Simulation summary

crystal & space group & case & method & remark & result & lab value \\
\hline
Au3CsO2 & P-3m1 & (10-10) biaxial strain, ε = -0.75% & vdW-DF-cx & doubtful: it relaxed to a cell whose proportions differ from the given one's by over 8% & mean electron mass 0.67 m_e & - \\
ordered Mg2Ge0.5Si0.5O4 & F-43m & fixed Mg4PbSiO8 cell & DFT-PBEsol & without LO-TO splitting & top optical phonon 700 cm-1 & - \\
shandite-type Sn2Ni3S2 & - & under 5 GPa pressure & rev-vdW-DF2 & - & calculated band gap 0.00 eV & Sn2Ni3S2 (R-3m) at ambient pressure: band gap 0 eV (metallic, no gap) \\
ordered Mg0.75Zn0.25Te & Cmmm & +3% [001] uniaxial strain, lateral dimensions fixed & DFT-PBEsol & - & energy relative to the unstrained cell 5.549 meV/atom; uniaxial stress, positive in tension 2.316 GPa & - \\
CdZnS2 & P-4m2 & - & DFT-PBE & - & volume 23.0 Å³/atom & - \\
ScYAl2O6 & R32 & - & MACE-MPA-0 (machine-learned potential) & - & lowest optical phonon at the zone centre (negative if imaginary) -214.1 cm⁻¹ & - \\
ordered ZnS0.25Se0.5Te0.25 & P3m1 & - & DFT-PBEsol & - & hole mass (harmonic mean over directions) 0.254 m_e; shear modulus (Hill average) 27.59 GPa; Young's modulus (Hill average) 72.10 GPa; elastic constant C11 101.0 GPa; elastic constant C12 45.91 GPa & - \\
Ce2O2Te & I4/mmm & - & DFT-PBE & - & spin polarisation near the Fermi level 99.90 %; largest spin moment on one atom 0.928 μB & - \\
PbO & - & nanosheet, in-plane uniaxial ε = -3%, ⊥ shortest lattice translation & PET-OMat-S (machine-learned potential) & - & energy relative to the unstrained cell 0.988 meV/atom; uniaxial stress, positive in tension -0.182 N/m & - \\
In3AlN4 & Pm & - & DFT-PBEsol & - & bulk modulus 149 GPa & - \\
ordered MgGe0.5Sn0.25Si0.25N2 & P1 & - & DFT-PBEsol & doubtful: it includes the strain energy of another functional's geometry & energy of formation -0.74 eV/atom & - \\
VTiO4 & I-4m2 & (110) biaxial strain, ε = +2.4% & DFT-PBE & - & density of states within about 0.2 eV of the Fermi level 0.524 states/eV per atom; spin polarisation near the Fermi level 96.77 %; largest spin moment on one atom 0.972 μB & - \\
GaYSb2 & P3m1 & - & DFT-PBE & - & energy of formation -0.28 eV/atom & - \\
Ga2Co3MnV2 & Pn-3m & - & DFT-PBE & - & energy of formation -0.29 eV/atom & - \\
ZrSe3 & - & nanosheet, biaxially strained in plane by +1.6% & PET-MAD-S 1.6 (machine-learned potential) & - & energy relative to the unstrained cell 4.145 meV/atom; mean in-plane stress, positive in tension 1.548 N/m & - \\
TaSiCSn & P3m1 & - & rVV10 & - & volume 17.1 Å³/atom & - \\